{"compound": "TiNiSi₄", "space_group": "R3̄m", "system": "-1.5% uniaxial strain along [11-20]", "method": "DFT-r2SCAN", "remark": "without LO-TO splitting", "highest phonon wavenumber at q = 0 (without LO–TO splitting) [cm⁻¹]": 424}
{"compound": "Cd₂HgZnS₄", "space_group": "R3m", "method": "PET-OMat-S (machine-learned potential)", "remark": "without LO-TO splitting", "highest phonon wavenumber at q = 0 (without LO–TO splitting) [cm⁻¹]": 303}
{"compound": "Hg₂InAlI₄", "space_group": "P1", "method": "DFT-HSE06", "remark": "without LO-TO splitting", "highest phonon wavenumber at q = 0 (without LO–TO splitting) [cm⁻¹]": 338}
{"compound": "Be₂SSe", "space_group": "I4̄2d", "system": "at 4 GPa", "method": "DFT-PBEsol", "remark": "without LO-TO splitting", "highest phonon wavenumber at q = 0 (without LO–TO splitting) [cm⁻¹]": 663}
{"compound": "Y3As2Bi", "space_group": "P-3m1", "system": "-1.6% biaxial strain in the (0001) plane", "method": "DFT-r2SCAN", "remark": "without LO-TO splitting", "highest phonon wavenumber at q = 0 (without LO–TO splitting) [cm⁻¹]": 207}
{"compound": "Ba₂CuO₂F", "space_group": "R3̄m", "system": "+2% biaxial strain in the (0001) plane", "method": "r2SCAN+D3(BJ)-ATM", "remark": "without LO-TO splitting", "highest phonon wavenumber at q = 0 (without LO–TO splitting) [cm⁻¹]": 639}
{"compound": "MgCu₆In", "space_group": "P6̄m2", "method": "DFT-PBEsol", "remark": "without LO-TO splitting", "highest phonon wavenumber at q = 0 (without LO–TO splitting) [cm⁻¹]": 295}
{"compound": "CsHgBiF6", "space_group": "P312", "method": "DFT-r2SCAN", "remark": "without LO-TO splitting", "highest phonon wavenumber at q = 0 (without LO–TO splitting) [cm⁻¹]": 415}
{"compound": "NaCl-type GaTe", "method": "DFT-r2SCAN", "remark": "without LO-TO splitting", "highest phonon wavenumber at q = 0 (without LO–TO splitting) [cm⁻¹]": 71, "lab value": "GaTe (monoclinic layered, C2/m): highest zone-centre phonon 280 cm⁻¹ (300 K, Raman spectroscopy)"}
{"compound": "RbPbIrH₆", "space_group": "P3m1", "system": "on the lattice of CsPbIrH6", "method": "DFT-PBEsol", "remark": "without LO-TO splitting", "highest phonon wavenumber at q = 0 (without LO–TO splitting) [cm⁻¹]": 2011}
{"compound": "In₄N₂PSb", "space_group": "P3m1", "system": "-3% biaxial strain in the (0001) plane, other dimensions held", "method": "GAM", "remark": "without LO-TO splitting", "highest phonon wavenumber at q = 0 (without LO–TO splitting) [cm⁻¹]": 489}
{"compound": "Rb3AuI2", "space_group": "I4/mmm", "method": "PET-OMat-S (machine-learned potential)", "remark": "without LO-TO splitting", "highest phonon wavenumber at q = 0 (without LO–TO splitting) [cm⁻¹]": 73}
{"compound": "AgBrCl", "space_group": "P2₁/m", "system": "+2% uniaxial strain along [010]", "method": "GFN1-xTB (tight binding)", "remark": "doubtful: it relaxed to a cell whose proportions differ from the given one's by over 8%; without LO-TO splitting", "highest phonon wavenumber at q = 0 (without LO–TO splitting) [cm⁻¹]": 204}
{"compound": "Ag₂SiSe₃", "space_group": "P2₁/c", "method": "DFT-PBEsol", "remark": "without LO-TO splitting", "highest phonon wavenumber at q = 0 (without LO–TO splitting) [cm⁻¹]": 446}
{"compound": "Ni₂CuAl₃", "space_group": "P3̄m1", "system": "on the lattice of Pd2CuAl3", "method": "DFT-HSE06", "remark": "without LO-TO splitting", "highest phonon wavenumber at q = 0 (without LO–TO splitting) [cm⁻¹]": 267}
{"compound": "SrP", "space_group": "P6̄2m", "method": "DFT-r2SCAN", "remark": "without LO-TO splitting", "highest phonon wavenumber at q = 0 (without LO–TO splitting) [cm⁻¹]": 426}
{"compound": "Ca3AlO", "space_group": "Pm-3m", "method": "MACE-MPA-0 (machine-learned potential)", "remark": "without LO-TO splitting", "highest phonon wavenumber at q = 0 (without LO–TO splitting) [cm⁻¹]": 260}
{"compound": "NbTiSiGe₃", "space_group": "C2", "method": "PET-OMAD-S (machine-learned potential)", "remark": "without LO-TO splitting", "highest phonon wavenumber at q = 0 (without LO–TO splitting) [cm⁻¹]": 347}
{"compound": "SrCaO₂", "space_group": "P4/mmm", "system": "on the lattice of CaCdO2", "method": "DFT (LDA)", "remark": "without LO-TO splitting", "highest phonon wavenumber at q = 0 (without LO–TO splitting) [cm⁻¹]": 486}
{"compound": "GaAl₂P₃", "space_group": "Imm2", "system": "+2% uniaxial strain along [100]", "method": "DFT-PBEsol", "remark": "without LO-TO splitting", "highest phonon wavenumber at q = 0 (without LO–TO splitting) [cm⁻¹]": 437}
{"compound": "Zr₂W₃N₅", "space_group": "P6̄m2", "method": "DFT-PBEsol", "remark": "without LO-TO splitting", "highest phonon wavenumber at q = 0 (without LO–TO splitting) [cm⁻¹]": 611}
{"compound": "kawazulite (Bi₂Te₂Se)", "system": "+5.4% shear strain between [11-20] and [1-100]", "method": "GFN1-xTB (tight binding)", "remark": "without LO-TO splitting", "highest phonon wavenumber at q = 0 (without LO–TO splitting) [cm⁻¹]": 181, "lab value": "Bi2Te2Se (R-3m): highest zone-centre phonon 155 cm⁻¹ (at 10 K, by Raman scattering, on a single crystal)"}
{"compound": "Mg₂TiO₄", "space_group": "P3̄m1", "system": "+1.5% shear strain between [1-100] and [0001]", "method": "DFT-PBEsol", "remark": "without LO-TO splitting", "highest phonon wavenumber at q = 0 (without LO–TO splitting) [cm⁻¹]": 757, "lab value": "unstrained Mg2TiO4 (alloy, Fd-3m): highest zone-centre phonon 728 cm⁻¹ (Raman spectroscopy)"}
{"compound": "AgCd₂AlSe₄", "space_group": "I4̄2m", "method": "N12", "remark": "without LO-TO splitting", "highest phonon wavenumber at q = 0 (without LO–TO splitting) [cm⁻¹]": 343}